Simulation summary

Compound & Symmetry & System & Functional & Remark & Result & measured \\
\hline
Ti5Co3 & #123 & under 9 GPa & DFT-PBEsol & - & cell volume per atom 13 Å³ per atom & - \\
Pb2CdSnSe4 & R-3m & - & DFT-r2SCAN & - & a 4.253 Å; cell length c 41.69 Å; mass per unit volume 7.334 g/cm^3; mean nearest-neighbor separation 2.976 Å & - \\
C26H16S2 & #13 & - & vdW-DF-cx & doubtful: it includes the strain energy of another functional's geometry & formation energy per atom 0.2 eV atom⁻¹ & - \\
MgCdZnSe3 & P63mc & at 1.5 GPa & GLLB-SC & - & theoretical direct band gap 2.178 eV & - \\
Co3Ge & #63 & magnetic ordering: ferromagnetic & DFT-PBEsol & - & cell volume per atom 11 Å³ per atom & - \\
TaAsS & #129 & - & rMS-RPBEl & doubtful: it includes the strain energy of another functional's geometry & formation energy per atom -0.2 eV atom⁻¹ & - \\
Ti4AuAl3 & #123 & at the lattice parameters of Ti4AuIn3 & SCAN+rVV10 & - & near-Fermi-level density of states (DOS, window half-width ≈ 0.2 eV) 0.947 states/eV per atom & - \\
C8H10N2O6 & P1 & - & MS1 & - & electron band mass 4.81 mₑ & - \\
BaMg3O4 & #65 & - & rigid-ion Morse (force field) & without LO-TO splitting & highest optical phonon frequency at Γ 681 cm^-1 & - \\
Y4SnBiS2 & #10 & - & DFT-PBEsol & - & formation energy per atom -1.4 eV atom⁻¹ & - \\
ZnIn2GeN4 & #121 & - & DFT (LDA) & - & theoretical band gap 0.6 eV & - \\
TaIr2 & #181 & - & rVV10 & - & near-Fermi-level density of states (DOS, window half-width ≈ 0.2 eV) 0.931 states/eV per atom & - \\
Sc4ZrFe5 & #123 & - & DFT-r2SCAN & - & net spin moment 0.7 Bohr magnetons per atom & - \\
K5AgO2Se & P4/mmm & +1% uniaxial strain along [001] & DFT-r2SCAN & - & E(ε) − E(0) 0.487 meV per atom; tension-positive uniaxial stress 0.527 GPa & - \\
TaTiW2 & Fm-3m & - & DFT-PBEsol & - & cell volume per atom 16 Å³ per atom & - \\
Ir2Pd2SbAs & P4mm & - & SevenNet-l3i5 (machine-learned potential) & - & formation energy per atom -0.3 eV atom⁻¹ & - \\
Hg2Zn3S2Te3 & #160 & - & DFT-r2SCAN & - & a 4.262 Å; cell length c 52.47 Å; mass per unit volume 6.304 g/cm^3; mean nearest-neighbor separation 2.532 Å; shortest center-to-vertex distance in the Zn coordination polyhedron 2.313 Å; maximum first-shell bond length around zinc 2.634 Å & - \\
HgSbAs & #156 & - & TM & doubtful: it includes the strain energy of another functional's geometry & formation energy per atom 0.1 eV atom⁻¹ & - \\
BaPd2Si & #194 & - & PET-OMAD-S (machine-learned potential) & without LO-TO splitting & highest optical phonon frequency at Γ 293 cm^-1 & - \\
CuBSi4N4 & #215 & - & PET-MAD-S 1.6+D3(BJ) (machine-learned potential) & - & elastic constant C11 40.78 GPa; elastic constant C12 54.31 GPa; elastic constant C44 -3.82 GPa & - \\
UAsTe & #129 & +4.5% (001) biaxial strain & DFT-r2SCAN & - & net spin moment 0.9 Bohr magnetons per atom & unstrained UAsTe (I4/mmm): saturation moment per atom 0.43 μB (magnetization) \\
ordered AuCd0.5Zn0.5 & #123 & initial space group P4/mmm & MS1 & - & cell volume per atom 17 Å³ per atom & - \\
tin (Sn) & #63 & - & DFT-r2SCAN & doubtful: it relaxed to a cell whose proportions differ from the given one's by over 8% & near-Fermi-level density of states (DOS, window half-width ≈ 0.4 eV) 0.537 states/eV per atom & - \\
Zr2MnIr2NiAl2 & #115 & - & BLYP & - & theoretical band gap 0.0 eV & - \\